{"compound": "BiTaO4", "space_group": "Pnna", "method": "B3LYP", "calculated least direct gap [eV]": 4.81, "expt.": "BiTaO4 (P-1): band gap = 3.06 eV (powder, UV-vis diffuse reflectance)"}
{"compound": "alpha-quartz GeO₂", "space_group": "P3₁21", "method": "r2SCAN+D4", "calculated least direct gap [eV]": 4.30, "expt.": "band gap = 6.6 eV (hexagonal, quartz type)"}
{"compound": "RbPSe6", "space_group": "Pca21", "method": "HSE06", "calculated least direct gap [eV]": 2.84}
{"compound": "CuAl2O4", "space_group": "Fd-3m", "method": "B3LYP", "calculated least direct gap [eV]": 2.73}
{"compound": "NaInO₂", "space_group": "R3̄m", "method": "r2SCANh", "calculated least direct gap [eV]": 3.62, "expt.": "band gap = 3.9 eV (powder)"}
{"compound": "Sr3Ga3TaSi2O14", "space_group": "P321", "method": "HSE06+D3", "calculated least direct gap [eV]": 6.02}
{"compound": "rhombohedral GaF₃", "system": "single point on the r2SCAN geometry", "method": "G0W0 from r2SCAN", "calculated least direct gap [eV]": 10.21, "expt.": "band gap = 9.6 eV (rhombohedral)"}
{"compound": "tetragonal TlS", "space_group": "I4/mcm", "system": "on the r2SCAN+rVV10 structure", "method": "G0W0 from r2SCAN", "calculated least direct gap [eV]": 1.86, "expt.": "TlS (TlS II, α-NaFeO2 type, R-3m): optical gap = 1.0 eV (298 K, metastable high-pressure phase, measured at ambient pressure; approximate, ±0.1 eV, optical absorption)"}
{"compound": "Ba₂InSbSe₅", "space_group": "Cmc2₁", "system": "geometry optimized at the r²SCAN+rVV10 level", "method": "B3LYP", "calculated least direct gap [eV]": 2.34}
{"compound": "ZnWO₄", "space_group": "P2/c", "method": "PBE0", "calculated least direct gap [eV]": 5.31}
{"compound": "CeWO₄Cl", "space_group": "Pc", "system": "geometry optimized at the r²SCAN+U level", "method": "LC-ωPBE", "calculated least direct gap [eV]": 8.73}
{"compound": "Ru₂Ge₃", "space_group": "P4̄c2", "system": "single point on the r2SCAN geometry", "method": "r2SCANh", "calculated least direct gap [eV]": 0.86, "expt.": "band gap = 0.34 eV (high-temperature, thermal gap)"}
{"compound": "sillenite-type Bi₁₂TiO₂₀", "system": "single point on the r2SCAN geometry", "method": "PBEsol-1/2", "calculated least direct gap [eV]": 4.41}
{"compound": "Tl₃PS₄", "space_group": "Pnma", "system": "geometry optimized at the r²SCAN+rVV10 level", "method": "B3LYP", "remark": "it relaxed far from the starting structure", "calculated least direct gap [eV]": 3.10, "expt.": "band gap = 2.0 eV (from S K emission and absorption edges, error 0.2 eV, X-ray emission and absorption)"}
{"compound": "Mg₄₈Si₃₄O₈₅(OH)₆₂", "space_group": "Pm", "method": "B3LYP", "calculated least direct gap [eV]": 6.56}
{"compound": "CdI2-type ZrSe₂", "system": "geometry optimized at the r²SCAN+rVV10 level", "method": "QSGW", "calculated least direct gap [eV]": 2.26, "expt.": "smallest direct gap = 1.61 eV"}